First-principles data

According to DFT (PBEsol), Hg<sub>2</sub>Pb<sub>5</sub>S<sub>4</sub>Se<sub>3</sub> [R3m, No. 160] has a calculated direct gap E<sub>g</sub>,dir of 0.426 eV.

According to DFT (PBEsol), Pb<sub>3</sub>ZnS<sub>4</sub> [P4/mmm, No. 123] (lattice fixed to that of Pb<sub>3</sub>SnS<sub>4</sub>) has a calculated direct gap E<sub>g</sub>,dir of 0.355 eV.

According to HSE06 hybrid DFT, ordered Zr<sub>0.5</sub>Hf<sub>0.5</sub>Se<sub>2</sub> [C2/m, No. 12] has a calculated direct gap E<sub>g</sub>,dir of 1.047 eV.

At the HSE06 hybrid DFT level, wurtz-stannite Ag<sub>2</sub>CdSiS<sub>4</sub> (biaxially strained by +2.4% in the (010) plane, cell otherwise fixed) shows a calculated direct gap E<sub>g</sub>,dir of 2.119 eV. In experiments on unstrained Ag2CdSiS4 (Pmn21), the band gap is 2.56 eV (powder, diffuse reflectance).

According to DFT (PBEsol), BaSr<sub>2</sub>Ga<sub>4</sub>O<sub>9</sub> [R32, No. 155] (lattice fixed to that of BaSr<sub>2</sub>In<sub>4</sub>O<sub>9</sub>) has a calculated direct gap E<sub>g</sub>,dir of 0.817 eV.

According to HSE12s, Na<sub>4</sub>CuNCl<sub>2</sub> [Immm, No. 71] has a calculated direct gap E<sub>g</sub>,dir of 2.680 eV.

According to r²SCAN+SOC, GaAl<sub>3</sub>P<sub>2</sub>As<sub>2</sub> [R3m, No. 160] has a calculated direct gap E<sub>g</sub>,dir of 1.858 eV.

According to HSE06+D3, CaMgAsCl [R-3m, No. 166] (P = 3 GPa) has a calculated direct gap E<sub>g</sub>,dir of 3.400 eV.

According to DD-RSH-CAM, LiSrAs [P63/mmc] has a calculated direct gap E<sub>g</sub>,dir of 1.961 eV and a median optical transition energy E<sub>med</sub> of 4.293 eV.

According to sX-LDA, Al<sub>7</sub>P<sub>4</sub>As<sub>3</sub> [R3m, No. 160] has a calculated direct gap E<sub>g</sub>,dir of 2.656 eV.

At the HSE06 hybrid DFT level, Cs<sub>2</sub>LiSbBr<sub>6</sub> [Fm-3m, No. 225] shows a calculated direct gap E<sub>g</sub>,dir of 3.465 eV.

According to BLYP, Cd2Zn3O5 [R-3m] (on the lattice of Mg2Zn3O5) has a calculated direct gap E<sub>g</sub>,dir of 0.980 eV. When Cd0.4Zn0.6O (alloy, wurtzite, P63mc) is measured, the optical gap is 2.95 eV (direct, electrodeposited polycrystalline film, optical transmission).

At the HSE12s level, AuRhO<sub>2</sub> [P6<sub>3</sub>/mmc, No. 194] shows a calculated direct gap E<sub>g</sub>,dir of 2.911 eV.

According to HSEsol, MgAg2SnSe4 [I-42m] (+1% biaxial strain in the (100) plane) has a calculated direct gap E<sub>g</sub>,dir of 0.948 eV, a strain energy of 0.645 meV per atom and a mean in-plane stress σ<sub>∥</sub> (positive = tensile) of 0.392 GPa.

At the DD-r²SCANH level, AlB2N3 [P63mc] (at 4 GPa) shows a calculated direct gap E<sub>g</sub>,dir of 7.439 eV.

At the DFT (PBEsol) level, lead metastannate [R-3, No. 148] shows a calculated direct gap E<sub>g</sub>,dir of 3.149 eV. Experiment gives PbSnO3 (Fd-3m) a band gap of 2.8 eV (powder, UV-vis diffuse reflectance).

According to HSE06 hybrid DFT, Ba<sub>3</sub>P<sub>2</sub>O<sub>2</sub>Se<sub>6</sub> [P-3m1, No. 164] (lattice fixed to that of Ba<sub>3</sub>P<sub>2</sub>O<sub>2</sub>S<sub>6</sub>) has a calculated direct gap E<sub>g</sub>,dir of 1.623 eV.

According to DD-PBE0, La<sub>2</sub>CN<sub>2</sub>O<sub>2</sub> [P-3m1, No. 164] (lattice fixed to that of Y<sub>2</sub>CN<sub>2</sub>O<sub>2</sub>) has a calculated direct gap E<sub>g</sub>,dir of 6.185 eV.

According to RS-DDH, cadmium silicon phosphide [I-42d, No. 122] has a calculated direct gap E<sub>g</sub>,dir of 1.929 eV. In experiments on it, the smallest direct gap is 2.65 eV (298 K).

According to TASK, Pb4STe3 [C2/m] (+1.5% uniaxial strain along [010]) has a calculated direct gap E<sub>g</sub>,dir of 1.670 eV.

At the HSE06 hybrid DFT level, ordered GaSe<sub>0.5</sub>S<sub>0.5</sub> [P2/m, No. 10] shows a calculated direct gap E<sub>g</sub>,dir of 2.299 eV.

At the GW (G0W0 from PBE) level, ScPb<sub>2</sub>NbO<sub>6</sub> [Amm2, No. 38] shows a calculated direct gap E<sub>g</sub>,dir of 4.143 eV. In experiments on ScPb2NbO6 (alloy, Pm-3m), the band gap is 3.2 eV (optical absorption edge).

According to BEEF-vdW, In2AlGaTe4 [P1] has a calculated direct gap E<sub>g</sub>,dir of 0.853 eV.

At the HSE06 hybrid DFT level, half-Heusler ZrNiGe (-1.5% (001) biaxial strain) shows a calculated direct gap E<sub>g</sub>,dir of 1.336 eV, a strain energy of 7.364 meV per atom and a mean in-plane stress σ<sub>∥</sub> (positive = tensile) of -4.751 GPa.